PdK2S2 in Immm, #71 was studied in DFT-LDA, where its volume per atom equals 22.3 A^3/atom.
Mg3S2Se in P63mc, #186 (at 2 GPa) was studied in MACE-MPA-0 (machine-learned potential), where its volume per atom equals 23.7 A^3/atom.
FeGe2 in P4/mmm, #123 (ferromagnetic) was studied in MS0 (remark: doubtful), where its volume per atom equals 14.9 A^3/atom.
Within PET-OMat-S (machine-learned potential), Fe2WCSn in P4/mmm, #123 ((001)-plane biaxial strain: +2%) is found to have a volume per atom of 13.5 A^3/atom.
Sn4GeS4Se6 in P3m1, #156 was studied in rev-vdW-DF2, where its volume per atom equals 24.2 A^3/atom.
AsSe in P21/c, #14 was studied in r2SCAN+D3(BJ), where its volume per atom equals 26.8 A^3/atom. Measurements on it find a volume of 26.63 Å³/atom (diffraction).
TaBiBa2O6 in C2/m, #12 ((010)-plane biaxial strain: -3%) was studied in MACE-MPA-0 (machine-learned potential), where its volume per atom equals 15.8 A^3/atom.
Ag5SbTe4 in C2/m, #12 was studied in r2SCAN meta-GGA, where its volume per atom equals 26.3 A^3/atom.